## tetragonal In4PtLi (I4/mcm, #140)
r²SCAN+rVV10 results
bulk modulus K: 71 GPa

## C15 V2Ta (Fd-3m, #227)
LDA results
bulk modulus K: 223 GPa
observed: bulk modulus = 194 GPa (resonant ultrasound spectroscopy)

## orthorhombic Cu3PtY4 (Pmm2, #25)
LDA results
bulk modulus K: 89 GPa

## orthorhombic ZnSb (Pbca, #61)
r²SCAN+rVV10 results
bulk modulus K: 59 GPa
observed: bulk modulus = 54.75 GPa (single crystal, 300 K, Hill average of ultrasonic elastic constants)

## monoclinic Pd8Si2P (C2/m, #12)
r2SCAN results
bulk modulus K: 179 GPa

## NiGeTeO6 (P-31c)
r²SCAN+U results
bulk modulus K: 160 GPa

## monoclinic RbCOF3 (P21/c, #14)
r²SCAN+rVV10 results
bulk modulus K: 22 GPa

## rhombohedral Sn15Ni16PO48 (R3, #146)
r²SCAN+U results
bulk modulus K: 178 GPa